Simulation summary

crystal  symmetry  case  functional  remark  calculated lowest direct bandgap [eV]  experiment
orthorhombic MgYGaO4  #74  at the lattice parameters of MgScGaO4  GW (G0W0@HSE06)  -  5.885  -
tetragonal Ba3STe2  #139  -  PBEsol  -  1.492  -
Sc3Y2N5  Immm  -  TASK  -  1.331  -
rhombohedral Ra2AsI  #166  -  PBEsol  -  1.137  -
rhombohedral K5H4F  #166  -  Hartree-Fock  -  11.36  -
rhombohedral GeSb2Se4  #166  -  LDA  doubtful: the gap is so narrow that the bands may be crossed or inverted  0.083  -
orthorhombic HfPbGe2O8  #47  -  PBEsol  -  0.439  -
trigonal HgBr2  #156  at the lattice parameters of CdBr2  MS2  -  1.998  unstrained HgBr2 (Cmc21): band gap 3.6 eV
rhombohedral In2Ga5P6Sb  #160  -  r2SCANh  -  0.830  -
Ca4Si2Se7S  Pm  +1.6% biaxial strain in the (100) plane, other dimensions held  PBEsol0  -  3.999  -
Cs2Na3AgF6  C2  -  DD-r2SCANH  -  7.842  -
Ba2ICl3  Cm  -  LDA  -  3.978  -
MgTe  R-3m  +1% biaxial strain in the (0001) plane  DD-r2SCANH  -  3.489  unstrained MgTe (F-43m): band gap 3.6 eV
trigonal In6NP2As3  #156  -  LC-ωPBE  -  3.894  -
monoclinic LuAsS2  #8  -  HSE06  -  1.942  -
Cs2AgTaSe4  Fddd  -  HSE06  -  3.098  -
monoclinic MgLa2TiO6  #12  [001] axis strained uniaxially by +2.4%  HISS  -  5.661  -
cubic Ba2AuAs  #225  -  r²SCAN  -  1.117  -
Al3NP2  P3m1  -3% biaxial strain in the (0001) plane  B3PW91  -  1.093  -
cubic Ba2SrSeO6  #225  at the lattice parameters of Ba2CaSeO6  MN12-SX  -  5.562  -
hexagonal ZrS2  #186  +3.6% [0001] uniaxial strain, lateral dimensions fixed  DD-r2SCANH  -  2.682  -
CaZrO3  R3c  -  PBEsol  -  4.529  -
AgCuZnTiSe4  I-4  -  r²SCAN  -  1.257  -
monoclinic ScGaAl2N4  #10  at the lattice parameters of ScInAl2N4  PBEsol  -  1.656  -